crystal, method, result, expt.
L10 RhV, GGA-PBEsol, lattice constant a 2.699 Å; lattice constant c 3.621 Å; density 9.688 g/cm³; mean distance to the nearest neighbour 2.630 Å; mean distance from V to its 12 nearest neighbours 2.653 Å, "a = 2.749, c = 3.595 Å (diffraction)"
cubic BaO3Sn, r2SCAN meta-GGA, lattice constant a 4.131 Å; density 7.160 g/cm³; mean distance to the nearest neighbour 2.237 Å; mean distance from Sn to its 6 nearest neighbours 2.066 Å, "a = 4.117 Å (cubic), density = 7.24 g/cm³ (cubic, 298 K)"